DFT results

formula & space group & system & method & remark & result & observed \\
\hline
wurtzite gallium arsenide & P6_3mc, #186 & - & r2SCAN meta-GGA & - & unit-cell edge length a 3.994 Å; lattice parameter c 6.589 Å; theoretical density 5.277 g/cc; mean nearest-neighbor separation 2.451 Å; shortest As nearest-neighbour distance 2.451 Å; longest As bond length in the first coordination shell 2.463 Å & a = 3.989, c = 6.564 Å (powder); GaAs (F-43m): density 5.3 g/cm³ (298 K) \\
orthorhombic TiTaN2 & Imm2, #44 & - & GGA-PBE & - & theoretical density 10.28 g/cc; mean nearest-neighbor separation 2.190 Å; unit-cell edge length a 2.929 Å; cell length b 5.594 Å; lattice parameter c 5.065 Å; mean Ti-site bond distance (CN = 6) 2.195 Å & - \\
tetragonal CoFeB2 & I-4m2, #119 & - & GGA-PBE & - & net magnetization 0.42 μB per atom & - \\
La2O2Se & P-3m1 & - & GGA-PBEsol & - & volume 20.1 A^3/atom & volume 20.44 Å³/atom (diffraction) \\
hexagonal WMoS2Se2 & P-6m2, #187 & - & optB88-vdW & - & computed minimum direct band gap 0.698 eV & WMoS2Se2 (alloy, P63/mmc): optical gap 1.74 eV (nanostructure, UV-Vis absorbance) \\
rhombohedral SnZnS2 & R-3m, #166 & - & PET-OMat-S (machine-learned potential) & - & shear modulus (VRH average) 15.46 GPa; VRH Young's modulus 43.00 GPa; elastic constant C11 82.63 GPa; elastic constant C12 58.27 GPa; elastic constant C13 51.23 GPa; elastic constant C33 107.0 GPa & - \\
In3GaAl2N6 & Cm & - & GGA-PBE & - & me* 0.12 mₑ & - \\
GeSb2Se2Te2 & - & sheet, -1% uniaxial strain in its plane, at right angles to a shortest lattice vector & rVV10 & doubtful & electron affinity (EA) 4.14 eV & - \\